Simulation summary

optB86b-vdW run on zinc-blende CdTe (space group F-43m) finished: average volume per atom = 35 Å³/atom [expt.: volume 34.01 Å³/atom (diffraction)]
r²SCAN+D3 run on RbPb2Br5 (space group I4/mcm) finished: average volume per atom = 32 Å³/atom [expt.: volume 32.05 Å³/atom (diffraction)]
PBEsol, at 300 K with vibrations, on the crystal relaxed again in that run on PbAlO(BO3) (space group Pnma) finished: average volume per atom = 12 Å³/atom [expt.: volume 11.33 Å³/atom (diffraction)]
optB88-vdW run on hexagonal CrH (space group P63/mmc) finished: average volume per atom = 7 Å³/atom
MS2 run on CsErZnTe3 (space group Cmcm) finished: average volume per atom = 36 Å³/atom [expt.: volume 35.01 Å³/atom (153 K, diffraction)]
RPBE run on pyrite-type OsS2 finished: average volume per atom = 15 Å³/atom [expt.: volume 14.79 Å³/atom (diffraction)]
optB88-vdW run on rutile-type MnF2 finished: average volume per atom = 13 Å³/atom [expt.: volume 13.11 Å³/atom (diffraction)]
revPBE run on thortveitite-type Mn2P2O7 (space group C2/m) finished: average volume per atom = 12 Å³/atom [expt.: volume 11.45 Å³/atom (diffraction)]
DFT-PBEsol run on jeppeite (K2Ti6O13) finished: average volume per atom = 13 Å³/atom [expt.: volume 12.73 Å³/atom (diffraction)]
BLYP run on K3Nb2AsSe11 (space group Cc) (remark: it relaxed far from the starting structure) finished: average volume per atom = 34 Å³/atom [expt.: volume 27.76 Å³/atom (diffraction)]
r²SCAN+D4 run on YbTe (space group Fm-3m) finished: average volume per atom = 30 Å³/atom [expt.: volume 32.31 Å³/atom (diffraction)]
DFT-r2SCAN run on CsCl-type TlBr (space group Pm-3m) finished: average volume per atom = 32 Å³/atom [expt.: volume 31.52 Å³/atom (diffraction)]
BLYP run on tiemannite (HgSe) finished: average volume per atom = 33 Å³/atom [expt.: volume 28.07 Å³/atom (diffraction)]
DFT-PBEsol run on IrGe (space group Pnma) finished: average volume per atom = 15 Å³/atom [expt.: volume 15.37 Å³/atom (diffraction)]
B3LYP run on TlTaS3 (space group Pnma) finished: average volume per atom = 26 Å³/atom [expt.: volume 22.97 Å³/atom (diffraction)]
r²SCAN+D4 run on rocksalt CaO finished: average volume per atom = 14 Å³/atom [expt.: volume 13.95 Å³/atom (298 K, diffraction)]